DFT results

Q: What does GGA-PBE give for ordered Sn0.25Ge0.5625Si0.1875 (P3m1) (remark: doubtful: it includes the strain energy of another functional's geometry)?
A: The E_form is 0.11 eV atom⁻¹.

Q: What does rev-vdW-DF2 give for NbMoSe2Te2 (P3m1)?
A: The E_form is -0.54 eV atom⁻¹.

Task: estimate the revPBE+D3(BJ) result for ordered Sb1.5As3.5Ga2 (R3m) (remark: doubtful: it includes the strain energy of another functional's geometry).
Answer: E_form -0.05 eV atom⁻¹

Task: estimate the PBE+D3 result for TeSnO4 (Cmmm) (remark: doubtful: it includes the strain energy of another functional's geometry).
Answer: E_form -1.06 eV atom⁻¹

Q: What does GGA-PBE give for InAg2 (P6_3/mmc)?
A: The E_form is -0.01 eV atom⁻¹.

Task: estimate the PET-MAD-S 1.6 (machine-learned potential) result for MoTaC2 (C2/m).
Answer: E_form -0.33 eV atom⁻¹

Q: What does GGA-PBEsol give for ZrWGe2Si2 (C2)?
A: The E_form is -0.35 eV atom⁻¹.

Q: What does GGA-PBEsol give for rubidium hexafluoroarsenate (RbAsF6) (R-3)?
A: The E_form is -2.47 eV atom⁻¹.

Q: What does GGA-PBEsol give for CuCs2SbBr6 (P4/mmm)?
A: The E_form is -1.13 eV atom⁻¹.

Task: estimate the TPSS result for ordered Ga0.6Al0.4Sb (C2) (remark: doubtful: it includes the strain energy of another functional's geometry).
Answer: E_form -0.13 eV atom⁻¹

Q: What does r²SCAN+rVV10 give for In4C2Ge (R3m) (remark: doubtful: it includes the strain energy of another functional's geometry)?
A: The E_form is 0.76 eV atom⁻¹.

Q: What does SevenNet-0 (machine-learned potential) give for Y2GeSiO7 (Pm)?
A: The E_form is -2.94 eV atom⁻¹.

Q: What does r²SCAN give for Pt3Fe3ScP4 (Amm2) (in the ferromagnetic phase) (remark: doubtful: it includes the strain energy of another functional's geometry)?
A: The E_form is -0.58 eV atom⁻¹.

Task: estimate the GGA-PBEsol result for lithium tellurate (Li2TeO4) (Cmcm).
Answer: E_form -1.47 eV atom⁻¹

Q: What does GGA-PBEsol give for Pt2Pd3Ge2Sn3 (P3m1)?
A: The E_form is -0.21 eV atom⁻¹.

Task: estimate the GGA-PBE result for BP (P-6m2).
Answer: E_form 0.87 eV atom⁻¹
When BP (F-43m) is measured, the formation enthalpy is -115 kJ/mol (give or take 0.024, from β-rhombohedral boron and white phosphorus, at 298 K, by fluorine combustion calorimetry).